GGA-PBEsol run on Al1 Ga2 Sb3 in P6₃mc, no. 186 finished: lowest optical phonon at the zone centre (negative if imaginary) = 27.44 cm⁻¹, mean lattice thermal conductivity at 300 K = 24.49 W/(m K), lattice thermal conductivity across the c axis at 300 K = 26.65 W/(m K), lattice thermal conductivity along the c axis at 300 K = 20.16 W/(m K), mean lattice thermal conductivity at 300 K with a single isotope of each element = 24.95 W/(m K)
HSE run on Al1 B3 Ga2 N2 P4 in Cm, no. 8, (001)-plane biaxial strain: +0.75% finished: lowest optical phonon at the zone centre (negative if imaginary) = 100.4 cm⁻¹
HISS run on Pd₂Si (palladium silicide) in Immm, no. 71, keeping the Cu₂Si lattice finished: calculated band gap = 0.00 eV [measured: unstrained Pd2Si (P-62m): band gap 0 eV (a metal, no gap)]
r²SCAN run on La1 Lu1 O6 Y2 in Pm, no. 6, +0.5% strain applied along the [100] axis (remark: without LO-TO splitting) finished: highest zone-center phonon frequency = 585 cm⁻¹
r2SCAN+SOC run on Hf1 Zn5 in Cmmm, no. 65 finished: calculated band gap = 0.00 eV
OFR2 run on Bi1 Na2 O4 Y1 in P2/m, no. 10, at a pressure of 2.5 GPa finished: calculated band gap = 2.29 eV
r2SCANh run on Na1 O6 Rb1 Ta2 in Fm3̄m, no. 225 finished: calculated smallest direct gap = 3.402 eV
PET-MAD-S 1.6 (machine-learned potential) run on C3 Si3 Sn2 in Pm, no. 6, +1% biaxial strain parallel to (100), zero out-of-plane strain (remark: doubtful: a control may not isolate what it is meant to, or may not be quite as described) finished: mean in-plane stress, positive in tension = 1.517 GPa
PET-MAD-S 1.6 (machine-learned potential) run on In4Ga2P3As3 in Pmm2 finished: lowest optical phonon at the zone centre (negative if imaginary) = 44.76 cm⁻¹, mean lattice thermal conductivity at 300 K = 17.11 W/(m K), mean lattice thermal conductivity at 300 K with a single isotope of each element = 17.22 W/(m K)
GGA-PBEsol run on Ba2 O9 V3 in P2₁, no. 4 (remark: without LO-TO splitting) finished: highest zone-center phonon frequency = 913 cm⁻¹
TM run on La3ZnN in P4/mmm (remark: doubtful: it includes the strain energy of another functional's geometry) finished: formation energy = -0.69 eV per atom
optB88-vdW run on CdP₂ (cadmium diphosphide) in P6₃/mmc, no. 194 finished: calculated band gap = 0.00 eV [measured: CdP2 (P43212): band gap 2.02 eV (single crystal, 293 K)]